Na2MnGe2Se6 (space group I4/mcm)
functional: PBE+D3
remark: D3 may have made this false
Mn spin moment: 4.06 μ_B

Ruddlesden-Popper distrontium titanate (space group I4/mmm, #139)
functional: r²SCAN0
optical dielectric constant: 3.99
experiment: electronic permittivity = 4.5 (powder, infrared reflectivity fit)